Formula; Space group; Functional; Result; experimental value
elpasolite Cs2KInF6; Fm-3m; PBE0; average volume per atom 20.4 Å3/atom; -
CaAl2Si2-type BaCd2As2; -; HSE06 with spin-orbit coupling; calculated Eg 0.81 eV; band gap 0.73 eV (powder, photoluminescence)
CsLaCu2Se4; Pc; r2SCAN+rVV10; average volume per atom 25.2 Å3/atom; -
CrF4; Cc; r2SCAN+U; "theoretical density 2.33 g/cm³; ΔE vs. competing phases 44 meV atom⁻¹"; CrF4 (amorphous): density 2.89 g/cm³
V2MoO6F4; P21; r2SCAN+rVV10; average volume per atom 12.3 Å3/atom; -
sphalerite ZnTe; -; r2SCAN+rVV10; compression modulus 52 GPa; bulk modulus 51 GPa (cubic ZnS type, mean cation polyhedral modulus, equals crystal's by symmetry)
BPO4; Pc; GGA-PBE; "theoretical density 2.68 g/cm³; ΔE vs. competing phases 8 meV atom⁻¹; E_coh 5.98 eV atom⁻¹"; BPO4 (tetragonal, I-4): density 2.807 g/cm³ (X-ray density, hydrothermally grown)
YCrO3; R3c; r2SCAN+U; net spin moment 0.00 μB/atom; -
Li2MnCl4; Fd-3m; r2SCAN+U; ΔHf -1.86 eV atom⁻¹; -
PaN2; C2/m; r2SCAN meta-GGA; "theoretical density 10.85 g/cm³; ΔE vs. competing phases 41 meV atom⁻¹; E_coh 7.00 eV atom⁻¹"; -
MgFeO3; R3; r2SCAN+U; ΔHf -1.98 eV atom⁻¹; -
ScNiInAl4; P4/mmm; r2SCAN meta-GGA; "theoretical density 4.55 g/cm³; E_coh 4.08 eV atom⁻¹; electronic DOS g(EF) 0.29 per eV per atom"; -
thortveitite-type Cu2As2O7; -; r2SCAN meta-GGA; calculated minimum direct energy gap 1.68 eV; -
BaAgMnV2O8; Cm; r2SCAN+U; net spin moment 0.00 μB/atom; -
Cu(OH)F; P21; GGA-PBEsol; "frontier d-band width 2.15 eV; largest hopping integral in the frontier d bands 0.243 eV; effective lattice dimensionality set by the strong intersite hopping amplitudes 3; frontier d-level spread 0.60 eV"; -
K2O2; I41/acd; GGA-PBE; "theoretical density 2.29 g/cm³; ΔE vs. competing phases 7 meV atom⁻¹; E_coh 3.04 eV atom⁻¹"; K2O2 (Cmce): density 2.4 g/cm³